Simulation summary

Within RPA@r2SCAN, GaB₃PAs₃ in Cm, #8 is found to have a formation energy of -0.15 eV/atom.
In₃GaN₂SbP in Cm, #8 was studied in hybrid DFT (HSE06), where its formation energy equals 0.09 eV/atom.
Within DFT-PBEsol, Na₂CuAsSe₄ in I4̄2m, #121 is found to have a theoretical band gap of 0.00 eV.
Within SCAN+rVV10, WTe₃Se₈ in R3̄m, #166 is found to have a theoretical band gap of 0.00 eV.
Zr₆Si₂Al in P6̄2m, #189 was studied in PET-OMAD-S (machine-learned potential), where its volume equals 19.7 Å³/atom.
Within DFT (LDA), 4H-ZnS (-1% uniaxial strain along [11-20]) is found to have an energy relative to the unstrained cell of 0.595 meV/atom and a uniaxial stress, positive in tension of -1.026 GPa.
Within DFT-PBEsol, Sc₂ZrZnN in P4/mmm, #123 is found to have a volume of 16.6 Å³/atom.
Within optB88-vdW, 3R-TaS₂ is found to have a volume of 19.8 Å³/atom. Experiment gives TaS2 (Fmm2) a volume of 35.06 Å³/atom (diffraction).